First-principles data

monoclinic Nb3V2Te4 (Cm, No. 8) | DFT (r2SCAN) | density of states within about 0.2 eV of the Fermi level: 0.794 states/eV per atom
rhombohedral Ti4NbC3N2 (R-3m, No. 166) | DFT (r2SCAN) | density of states within about 0.2 eV of the Fermi level: 0.284 states/eV per atom
orthorhombic HgBrI (Cmc21, No. 36), at a pressure of 2 GPa | DD-RSH-CAM | computed band gap: 3.29 eV; vs lab value: HgBrI (alloy, Cmc21) at ambient pressure: band gap 2.7 eV (approximate absorption edge from UV-vis diffuse reflectance)
orthorhombic Sc2MnNi3 (Cmmm, No. 65), uniaxial strain ∥ [001]: +1.6% | WC | net moment: 0.65 μB/atom